First-principles data

Within r²SCAN, the point defect Cd_Ti in Ni3Sn-type Ti3In (substitution level 1/18) is found to have an energy of substitution of 0.53 eV.
Mg2Ge2P3Sb in C2 was studied in SevenNet-l3i5 (machine-learned potential), where its cell volume per atom equals 24.7 Å3/atom.
Within HSE, the (010) facet of Ba3NF3 in P21/m, No. 11 (film 8.0 angstroms in thickness) is found to have a VBM depth below vacuum of 2.58 eV.
Within HSE, cubic CdO2 in Pa-3, No. 205 is found to have a computed largest Eg near the Fermi energy of 3.159 eV and a computed E_LUMO − E_HOMO of 3.159 eV.
Within HSE, black orthorhombic CsPbI3 is found to have an E_f of -1.22 eV per atom. Experiment gives CsPbI3 (Pnma) a formation enthalpy of -538.9 kJ/mol, or -1.117 eV/atom (solution calorimetry in DMSO).
The (110) surface of Nb5Pt4Cu in P4/mmm (7.9 Å film) was studied in r²SCAN (remark: doubtful), where its average DOS within approximately ±0.2 eV of the Fermi level equals 0.998 states/eV per atom.
Within vdW-DF-cx, a neutral Pd vacancy in CaCoPdGe2 in I-4m2 (25-atom cell) is found to have an average DOS within approximately ±0.4 eV of the Fermi level of 0.657 states/eV per atom, a spin polarization near the Fermi level of -1.83 %, a net spin magnetization integrated over the cell of 1.712 μ_B and a maximum spin magnetic moment on a single atom of 0.688 μ_B.
Within GGA-PBEsol, Au substituting for Zr (6-fold site) in Zr3AlC2 MAX phase in P63/mmc (1 in 24) is found to have an energy of substitution of 6.51 eV.
Within GGA-PBEsol, the (111) facet of NbRh3 in Pm-3m, No. 221 (film 4.4 angstroms in thickness) is found to have a workfunction of 4.92 eV.
The point defect V_Mg⁰ (site 3 of 3) in Ba2Mg4GaSn3 in P-4m2, No. 115 (supercell of 30 atoms) was studied in r2SCAN+SOC, where its average DOS within approximately ±0.4 eV of the Fermi level equals 0.399 states/eV per atom.
BaPbIn4O8 in P2/m was studied in r²SCAN, where its me* equals 0.61 m₀.
The point defect V_S⁰ (site 1 of 3) in a sheet of ordered PtS1.5Se0.5 (supercell of 36 atoms) was studied in r²SCAN (remark: doubtful), where its VBM depth below vacuum equals 5.80 eV.
Within HSE, the (11-20) facet of ordered AlP0.5As0.5 in R-3m, No. 166 (film 5.4 angstroms in thickness) is found to have a computed band gap Eg of 0.00 eV.
Within HSE, vanadium incorporated on the tungsten sublattice (next to 6 Se) in ordered W0.75Mo0.25Se0.75Te1.25 in P3m1, No. 156 (substitution level 1/9) (remark: doubtful: the moment doesn't fit the electron count, so bands are partly filled on this k-mesh) is found to have a computed largest Eg near the Fermi energy of 0.379 eV, a computed E_LUMO − E_HOMO of 0.000 eV, a net spin magnetization integrated over the cell of 0.500 μ_B and a maximum spin magnetic moment on a single atom of 1.468 μ_B.
The point defect Ti_Nb (site 1 of 2) in Nb3Ni5Sb5 in C2, No. 5 (substitution level 1/6) was studied in r2SCAN+rVV10, where its energy of substitution equals -0.39 eV.
Within HSE, the (11-20) surface of InGa3AsSb3 in R3m (6.5 Å film) is found to have a computed minimum direct band gap of 0.985 eV.